Simulation summary

DFT (PBEsol) gives Ga6SbBi5 (No. 25) (under uniaxial strain of +2.4% in the [100] direction, other dimensions fixed) a calculated band gap of 0.00 eV.
DFT (r2SCAN) gives TiCo2Hg (No. 225) (at the lattice parameters of TiCo2Sn) (remark: doubtful) an elastic constant C12 of 129.4 GPa, an elastic constant C44 of 95.33 GPa, a largest spin moment on one atom of 1.504 μB, a Poisson's ratio (Hill average) of 0.317, a longitudinal speed of sound in a polycrystal of 4.659 km/s and a transverse speed of sound in a polycrystal of 2.413 km/s.
In the lab, unstrained Ni3Mn (Pm-3m) shows an ordered moment of 3.15 μB (for Mn, atomically ordered alloy, approximate value). DFT (PBE) gives L12 Ni3Mn (No. 221) (+0.5% equibiaxial strain in (111)) a density of states within about 0.2 eV of the Fermi level of 1.038 states/eV per atom, a spin polarisation near the Fermi level of 9.61 % and a largest spin moment on one atom of 3.051 μB.
DFT (LDA) gives ReTe2 (rhenium ditelluride) (No. 194) (remark: doubtful: it includes the strain energy of another functional's geometry) a formation energy of 0.25 eV/atom.
DFT (PBEsol) gives PtTe (No. 131) a lowest optical phonon at the zone centre (negative if imaginary) of 78.15 cm⁻¹.
DFT (r2SCAN) predicts that MgAl2SiO6 (P-3m1) (+3% biaxial strain in the (0001) plane) has a calculated band gap of 1.22 eV.
PET-OMat-S (machine-learned potential) gives MnGa4 (Im-3m) (+1.2% biaxial strain in the (001) plane) an energy relative to the unstrained cell of 2.444 meV/atom and a mean in-plane stress, positive in tension of 1.840 GPa.
Experiment gives Sn (Fd-3m) a volume of 34.19 Å³/atom (diffraction). PBEsol+D3(BJ) gives α-elemental tin (No. 227) a volume of 33.6 Å³/atom.